Computed values

Crystal, Symmetry, observed, Theory, Result
2H-MoTe2, P63/mmc, "size of the birefringence = 1.54 (roughly, negative, for light of 1,550 nm, by spectroscopic ellipsometry, on exfoliated multilayer flakes), refractive index = 3.3 (2H, at 1550 nm, along c, spectroscopic ellipsometry)", "HSE06, on the structure from r2SCAN+D4, of the electrons alone, at long wavelengths", HSE06-calculated refractive-index anisotropy Δn 1.420; n_HSE06 3.835
ilmenite-type LiTaO3, -, "LiTaO3 (R3c): size of the birefringence = 0.006 (single crystal, at 589 nm)", "HSE06, on the structure from r2SCAN, of the electrons alone, at long wavelengths", HSE06-calculated refractive-index anisotropy Δn 0.293
GdAuTi2O6, Pmc21, -, "HSE06, on the structure from r2SCAN, of the electrons alone, at long wavelengths", HSE06-calculated refractive-index anisotropy Δn 0.181; n_HSE06 2.414
PoS2, R-3m, -, "HSE06, on the structure from r2SCAN+D4, of the electrons alone, at long wavelengths", HSE06-calculated refractive-index anisotropy Δn 1.368; n_HSE06 3.353